PbZrO$_3$ (space group Amm2, orthorhombic), under biaxial strain of -3% in the (001) plane by DFT (PBE) → a-axis length 4.040 Å, b lattice parameter 5.748 Å, lattice parameter c 6.260 Å, density ρ 7.912 g cm⁻³, mean nearest-neighbour distance 2.095 Å, d$_{min}$(Zr–first shell) 2.010 Å; vs lab value: PbZrO3 (Amm2): a = 4.134, b = 5.89, c = 5.897 Å (diffraction, on the paper's own axes); unstrained PbZrO3 (Pbam): density 8.3 g/cm³
Cd$_3$HgS$_4$ (space group Cm, monoclinic) by HSE06 hybrid DFT → calculated E$_{gap}$ 1.46 eV
W$_3$MoO$_{12}$ (space group P4/mmm, tetragonal), under biaxial strain of +0.5% in the (001) plane by DFT (PBEsol) → a-axis length 7.644 Å, lattice parameter c 3.800 Å, density ρ 6.278 g cm⁻³, mean nearest-neighbour distance 1.904 Å, d$_{min}$(W–first shell) 1.900 Å, maximum distance from W to its first-shell neighbors 1.916 Å
K$_2$TaNbO$_6$ (space group P4/mmm, tetragonal), uniaxially strained by +4.5% along [100], zero transverse strain by DFT-LDA → total energy per atom referenced to zero strain 31.52 meV per atom, tension-positive uniaxial stress 16.79 GPa
PtPdSnSi (space group Pmc21), -0.5% biaxial strain in the (010) plane by DFT (PBEsol) → D(E) averaged from about 0.2 eV below to about 0.2 eV above E$_F$ 0.252 states/eV per atom, total energy per atom referenced to zero strain 0.484 meV per atom, direction-averaged in-plane stress σ$_{ip}$ (positive for tension) -0.926 GPa
Zn$_2$SSe (space group P3m1, trigonal), under biaxial strain of +3% in the (0001) plane by DFT (PBE) → lowest optical-branch frequency at the BZ center (negative for an imaginary mode) 59.10 1/cm, direction-averaged optical dielectric constant 6.591, isotropically averaged refractive index n(λ → ∞) 2.567
ScTi$_4$TaGa$_8$ (space group C2/m, monoclinic), -3% [001] uniaxial strain by DFT (PBE) → maximum distance from Ti to its first-shell neighbors 2.767 Å, mean lateral strain ε$_{lat}$ 0.850 %
La2Ir2Ga3Sb3 (space group Cm), -1% biaxial strain in the (001) plane by DFT (PBE) → cell volume per atom 23.1 Å³ per atom